DFT results

Formula & Space group & System & Functional & Remark & Maximum zone-center phonon frequency (no LO-TO splitting) [cm^-1] & expt. \\
\hline
MgSnN2 & R3m & on the lattice of MgGeN2 & PBEsol & without LO-TO splitting & 767 & - \\
trigonal Al2NP & P3m1, trigonal & - & PBE & without LO-TO splitting & 712 & - \\
rock-salt yttrium nitride & - & - & rev-vdW-DF2 & without LO-TO splitting & 186 & - \\
rhombohedral germanium selenide & R3m, rhombohedral & - & optB88-vdW & without LO-TO splitting & 167 & GeSe (gamma, hexagonal layered, P63mc): highest zone-centre phonon = 269 cm⁻¹ (Raman spectroscopy) \\
trigonal InGa2ScN4 & P3m1, trigonal & - & PBEsol & without LO-TO splitting & 678 & - \\
Heusler MnNi2Si & - & - & MACE-MPA-0 (machine-learned potential) & without LO-TO splitting & 274 & - \\
Ba2BiPbS6 & C2/m & - & SevenNet-l3i5 (machine-learned potential) & without LO-TO splitting & 255 & - \\
monoclinic Y2ScGaN4 & P2/m, monoclinic & - & PET-OMAD-S+D3(BJ) (machine-learned potential) & without LO-TO splitting & 633 & - \\
2H-tin disulfide & P-3m1, trigonal & [11-20], [0001] shear strain component = +2.25% & PBE+D3(BJ) & without LO-TO splitting & 333 & unstrained SnS2 (P-3m1): highest zone-centre phonon = 339 cm⁻¹ (single crystal, room-temperature far-infrared reflectivity) \\
cubic BaFCl & F-43m, cubic & in the SrFCl lattice & PBE & without LO-TO splitting & 256 & - \\
cubic Ag3NbS4 & P-43m, cubic & - & MACE-MPA-0 (machine-learned potential) & without LO-TO splitting & 374 & - \\
orthorhombic NbVSi2 & Immm, orthorhombic & - & PET-MAD-S 1.6 (machine-learned potential) & without LO-TO splitting & 391 & - \\
rhombohedral GaSbSTe2 & R3m, rhombohedral & - & PBE+D3(BJ) & without LO-TO splitting & 233 & - \\
cubic Sc3BSn & Pm-3m, cubic & uniaxial [111] strain of +1% & PET-OMat-S (machine-learned potential) & without LO-TO splitting & 492 & - \\
α-tungsten trioxide & P4/nmm, tetragonal & +1.6% biaxial strain parallel to (001) & WC & without LO-TO splitting & 981 & - \\
half-Heusler ScNiBi & F-43m, cubic & - & MACE-MPA-0 (machine-learned potential) & without LO-TO splitting & 213 & - \\